Computed values

[HSE06 hybrid DFT] SiC (Pnnm): calculated VBM–CBM gap = 1.16 eV [experiment: SiC (hexagonal, P63mc): band gap 2.86 eV (single crystal)]
[HSE06 hybrid DFT] Zn5MgS6 (Pmm2): calculated VBM–CBM gap = 3.51 eV
[r²SCAN+rVV10] Ta2YLuO8 (P2), keeping the LaYTa2O8 lattice: calculated VBM–CBM gap = 4.64 eV
[GW (G0W0@HSE06)] tetradymite (Bi2Te2S) (R-3m): calculated VBM–CBM gap = 0.81 eV [experiment: band gap 0.22 eV (polycrystal, from the Seebeck coefficient against temperature)]
[HSEsol] Ca3PBr3 (Pm-3m), uniaxial strain ∥ [001]: -0.5%: calculated VBM–CBM gap = 2.47 eV
[r²SCAN+rVV10] CdSnSeTe (Pmc2_1): calculated VBM–CBM gap = 0.00 eV
[HISS] In2CdCu2Se3S2 (Cm): calculated VBM–CBM gap = 1.49 eV
[r2SCAN meta-GGA] Ba4N2FCl (R-3m): calculated VBM–CBM gap = 1.23 eV